First-principles data

| Formula | Space group | Case | Method | Remark | top zone-centre optical mode [cm-1] | experiment |
|---|---|---|---|---|---|---|
| rhombohedral AlLaH<sub>6</sub> | R-3m, no. 166 | - | MACE-MPA-0+D3(BJ) (machine-learned potential) | without LO-TO splitting | 1659 | - |
| HgSnSeTe | R3m | - | SevenNet-l3i5 (machine-learned potential) | without LO-TO splitting | 108 | - |
| alpha-Sn | Fd-3m | - | DFT-LDA | without LO-TO splitting | 187 | Sn (alpha (diamond cubic), Fd-3m): highest zone-centre phonon = 196.7 cm⁻¹ (film, 300 K, Raman mapping) |
| rocksalt AgCl | - | (110) biaxial strain, ε = -3% | DFT (PBEsol) | without LO-TO splitting | 160 | unstrained AgCl (Fm-3m): highest zone-centre phonon = 105 cm⁻¹ (290 K, far-infrared reflection) |
| rhombohedral ordered In<sub>0.5</sub>Al<sub>1.5</sub>O<sub>3</sub> | R3, no. 146 | - | SevenNet-0 (machine-learned potential) | without LO-TO splitting | 681 | - |
| trigonal ordered AlSe<sub>0.75</sub>S<sub>0.25</sub> | P3m1, no. 156 | - | PBE+D3(BJ) | without LO-TO splitting | 471 | - |
| orthorhombic InSbSeTe<sub>2</sub> | Imm2, no. 44 | - | PET-MAD-S 1.6 (machine-learned potential) | without LO-TO splitting | 150 | - |
| tetragonal TaRb<sub>3</sub>O<sub>8</sub> | I-42m, no. 121 | at the lattice parameters of Cs<sub>3</sub>TaO<sub>8</sub> | DFT (PBEsol) | without LO-TO splitting | 896 | unstrained TaRb3O8 (I-42m): highest zone-centre phonon = 831 cm⁻¹ (powder, room-temperature Raman) |
| tetragonal TlCr<sub>2</sub> | I4/mmm, no. 139 | - | SevenNet-0 (machine-learned potential) | without LO-TO splitting | 197 | - |
| B2 NiMn | Pm-3m | - | DFT (PBE) | without LO-TO splitting | 246 | - |
| tetragonal MoCaBa<sub>2</sub>O<sub>6</sub> | I4/m, no. 87 | - | DFT (PBEsol) | without LO-TO splitting | 785 | MoCaBa2O6 (Fm-3m): highest zone-centre phonon = 802 cm⁻¹ (powder, Raman) |
| tetragonal SnAl<sub>2</sub>PbO<sub>6</sub> | I-42m, no. 121 | - | MACE-MPA-0 (machine-learned potential) | without LO-TO splitting | 683 | - |
| trigonal GeBi<sub>4</sub>Te<sub>7</sub> | P-3m1, no. 164 | - | rVV10 | without LO-TO splitting | 139 | - |
| β-SnSe | Cmcm | +1.6% biaxial strain in the (010) plane | r2SCAN+rVV10 | without LO-TO splitting | 176 | - |
| InBNAs | R3m | on the lattice of InBNP | DFT (PBE) | without LO-TO splitting | 979 | - |
| CrTiMoN3 | P3m1 | - | MACE-MPA-0 (machine-learned potential) | without LO-TO splitting | 472 | - |